Q: What does hybrid DFT (HSE06) give for AgFr2AsCl6 (space group Fm-3m) (+1.2% biaxial strain in the (001) plane)?
A: The calculated smallest direct gap is 3.270 eV.

Q: What does MS-PBEl give for Ga2STe2 (space group I41md) (on the lattice of In2STe2)?
A: The calculated smallest direct gap is 0.649 eV.

Task: estimate the DFT (r2SCAN) result for BaZnOTe (space group P63mc).
Answer: calculated smallest direct gap 2.521 eV

Task: estimate the AM05 result for Hg2Mg2Se3Te (space group P3m1) (remark: doubtful: the gap is so narrow that the bands may be crossed or inverted).
Answer: calculated smallest direct gap 0.040 eV

Q: What does M11 give for AuBO2 (space group Cc)?
A: The calculated smallest direct gap is 7.774 eV.

Task: estimate the GW (G₀W₀@r2SCAN) result for ZnCd2Se3 (space group Cmc21).
Answer: calculated smallest direct gap 1.762 eV
Experimentally, ZnCd2Se3 (alloy, P63mc) has a band gap of 1.99 eV (295 K, photoluminescence).

Task: estimate the HISS result for 2H delafossite silver aluminate (+2% uniaxial strain along [0001]).
Answer: calculated smallest direct gap 4.559 eV

Task: estimate the HSEsol result for Au2GeTe3 (space group Cmc21) (on the lattice of Au2SiTe3).
Answer: calculated smallest direct gap 1.260 eV

Q: What does HISS give for Ga2Al4N3As3 (space group Cm) (+1.6% uniaxial strain along [100], other dimensions held) (remark: doubtful: this method may have relaxed the cell to another structure than the given one)?
A: The calculated smallest direct gap is 1.080 eV, the energy relative to the unstrained cell is -4.063 meV/atom and the uniaxial stress, positive in tension is -4.472 GPa.

Q: What does GLLB-SC give for chalcopyrite ZnSiSb2 (+0.5% biaxial strain in the (100) plane)?
A: The calculated smallest direct gap is 0.975 eV.

Task: estimate the GW (G₀W₀@r2SCAN) result for AlIn2N3 (space group I-4m2) (-0.75% biaxial strain in the (001) plane).
Answer: calculated smallest direct gap 1.422 eV

Task: estimate the sX-LDA result for LiNaSe (space group F-43m).
Answer: calculated smallest direct gap 2.986 eV

Q: What does hybrid DFT (HSE06) give for zinc metagermanate (space group P-1)?
A: The calculated smallest direct gap is 4.150 eV.

Task: estimate the RS-DDH result for ScAlN2 (space group C2/m) (-3% biaxial strain in the (100) plane).
Answer: calculated smallest direct gap 2.155 eV

Q: What does WC give for NaBeSb (space group P4/nmm) (on the lattice of NaBeAs)?
A: The calculated smallest direct gap is 0.846 eV.

Task: estimate the DFT (PBEsol) result for Nb2Mg2S7 (space group C2/m).
Answer: calculated smallest direct gap 0.595 eV

Q: What does evGW0@PBEsol give for Al2PAs (space group I-42d)?
A: The calculated smallest direct gap is 2.264 eV.

Task: estimate the evGW@r2SCAN result for GaIn3As4 (space group P-4m2).
Answer: calculated smallest direct gap 0.464 eV
In the lab, GaIn3As4 (alloy, F-43m) shows a band gap of 0.57 eV (13 K, photoluminescence).

Q: What does HISS give for TlLiCs2Cl6 (space group Fm-3m) (+1.5% biaxial strain in the (001) plane, other dimensions held)?
A: The calculated smallest direct gap is 3.392 eV.

Task: estimate the SOGGA11-X result for GaBAs2 (space group R3m) (+0.5% biaxial strain in the (10-10) plane).
Answer: calculated smallest direct gap 2.710 eV

Q: What does HSE06+D3(BJ) give for CdI2-type hafnium disulfide (-0.75% uniaxial strain along [11-20])?
A: The calculated smallest direct gap is 2.760 eV.

Q: What does hybrid DFT (HSE06) give for AgScO2 (space group P63/mmc) (-0.5% biaxial strain in the (0001) plane)?
A: The calculated smallest direct gap is 3.793 eV.

Q: What does CAM-B3LYP give for W2InScO8 (space group P-3m1)?
A: The calculated smallest direct gap is 7.557 eV.

Q: What does hybrid DFT (HSE06) give for sodium lutetium sulfide (space group R-3m) (+3% biaxial strain in the (0001) plane, other dimensions held)?
A: The calculated smallest direct gap is 4.368 eV.

Q: What does DFT (r2SCAN) give for SnAlAgS4 (space group I-4) (-0.8% biaxial strain in the (001) plane)?
A: The calculated smallest direct gap is 2.189 eV.

Q: What does DFT (r2SCAN) give for Li5PS (space group P4/mmm)?
A: The calculated smallest direct gap is 2.529 eV.

Task: estimate the hybrid DFT (HSE06) result for SnGe6Si (space group I-4) (+2% biaxial strain in the (001) plane).
Answer: calculated smallest direct gap 0.414 eV, energy relative to the unstrained cell 7.620 meV/atom and mean in-plane stress, positive in tension 2.485 GPa

Task: estimate the DFT (r2SCAN) result for Mg2CaTe3 (space group P-3m1).
Answer: calculated smallest direct gap 2.293 eV

Q: What does r2SCAN+D3(BJ) give for Ag2CaGeS4 (space group I222)?
A: The calculated smallest direct gap is 0.838 eV.

Task: estimate the mBJ result for TaIrGe (space group F-43m) (+0.8% biaxial strain in the (110) plane).
Answer: calculated smallest direct gap 1.711 eV

Task: estimate the evGW@r2SCAN result for ZnMgO2 (space group I41/amd).
Answer: calculated smallest direct gap 5.974 eV
Measurements on ZnMgO2 (alloy, P63mc) find a band gap of 4.5 eV (film).

Q: What does MS-PBEl give for CdSbO2F (space group P21/m)?
A: The calculated smallest direct gap is 2.415 eV.